formula & symmetry & system & measured & method & remark & result \\
\hline
AlGa3AsSb3 & Pmm2 & - & - & DFT (PBEsol) & - & K$_0$ 56 GPa \\
CaO$_2$ & C2/c & - & - & DFT (PBEsol) & - & total energy with respect to the Immm structure -21.66 meV atom⁻¹ \\
IrBiSe & P213 & on the lattice of IrBiS & - & SCAN & - & calculated band-gap energy 0.9 eV \\
ZrS$_2$ & R$\bar{3}$m & +1.5% biaxial strain parallel to (0001) & unstrained ZrS2 (P-3m1): band gap 1.78 eV (single crystal, optical absorption) & evGW0@r2SCAN & - & calculated band-gap energy 1.9 eV \\
Hf$_3$Ti$_2$In & Cmmm & - & - & HSE06 hybrid DFT & without LO-TO splitting & maximum zone-center phonon frequency (no LO-TO splitting) 255 cm-1 \\
BaLaCa$_2$Pt & P4/mmm & - & - & HSE06 hybrid DFT & - & electronic density of states near the Fermi level (within about 0.2 eV) 0.554 states/eV per atom \\
MoAl$_2$ & Cmmm & lattice fixed to that of TaAl$_2$ & - & DFT (PBEsol) & - & electronic density of states near the Fermi level (within about 0.2 eV) 0.796 states/eV per atom \\
Ti$_6$Ga$_2$C & P4/mmm & - & - & DFT-LDA & - & electronic density of states near the Fermi level (within about 0.2 eV) 1.080 states/eV per atom \\
LaYO$_3$ & R$\bar{3}$ & - & - & DFT (PBEsol) & - & elastic modulus C$_{33}$ 135.7 GPa; elastic modulus C$_{44}$ 47.02 GPa; Poisson's ratio ν$_H$ in the Hill approximation 0.330; polycrystalline P-wave velocity 5.684 km s⁻¹; polycrystalline shear wave velocity 2.866 km s⁻¹; θ$_D$ from the mean sound velocity 382.5 K \\
Hf$_2$TaN & Cmmm & - & - & OFR2 & doubtful & mean Fermi velocity ⟨v$_F$⟩ 4.242 10⁵ m/s \\
NaScCuAgCl$_6$ & R3 & - & - & r2SCAN meta-GGA & doubtful & hole conductivity effective mass (directional harmonic mean) 4.085 m_e \\
LiICl$_2$ & R$\bar{3}$m & - & - & rMS-RPBEl & doubtful: it relaxed to a cell whose proportions differ from the given one's by over 8% & hole conductivity effective mass (directional harmonic mean) 4.936 m_e \\
Mn$_2$CoZn & P4mm & pressurized to 2.5 GPa & - & HSE12s & - & calculated band-gap energy 0.0 eV \\
Y2GaAlN4 & I-4 & - & - & AM05 & - & volume per atom 13 A^3/atom \\
kotulskite (PdTe) & P63/mmc & +1% biaxial strain in the (0001) plane & unstrained PdTe (P63/mmc): volume 21.17 Å³/atom (diffraction) & DFT (PBEsol) & - & volume per atom 21 A^3/atom \\
Ag8Ge & I4/mmm & - & - & SevenNet-0 (machine-learned potential) & - & elastic modulus C$_{44}$ 15.24 GPa; highest Gamma-point phonon wavenumber of the calculated cell 132.4 cm-1; Poisson's ratio ν$_H$ in the Hill approximation 0.431; polycrystalline P-wave velocity 3.340 km s⁻¹; polycrystalline shear wave velocity 1.164 km s⁻¹; θ$_D$ from the mean sound velocity 150.1 K \\
Hg$_3$BeSeTe$_3$ & Pmm2 & - & - & PET-MAD-S 1.6+D3(BJ) (machine-learned potential) & - & K$_0$ 47 GPa \\
Cu$_2$HgSnS$_3$Te & Cm & - & - & DFT (PBEsol) & - & volume per atom 23 A^3/atom \\
BiSAt & P2$_1$/m & uniaxial [100] strain of +4.5% & - & PBE0 & - & calculated minimum vertical band gap 2.800 eV \\
VSnS$_3$Se & P3m1 & - & - & rVV10 & - & E$_f$ -0.6 eV per atom \\
BaNi$_3$Cu$_2$ & P6/mmm & - & - & r2SCAN meta-GGA & doubtful: two programs disagree under PBEsol & ρλ along the c-axis 22.45 10⁻¹⁶ Ω m² \\
HfZr$_3$N$_4$ & Pmmm & - & - & r2SCAN meta-GGA & - & E$_f$ -1.9 eV per atom \\
HgZn$_4$SeTe$_4$ & R3m & - & - & r2SCAN meta-GGA & - & E$_f$ -0.5 eV per atom \\
Ba2TeCl2 & P-3m1 & - & - & WC & - & volume per atom 36 A^3/atom \\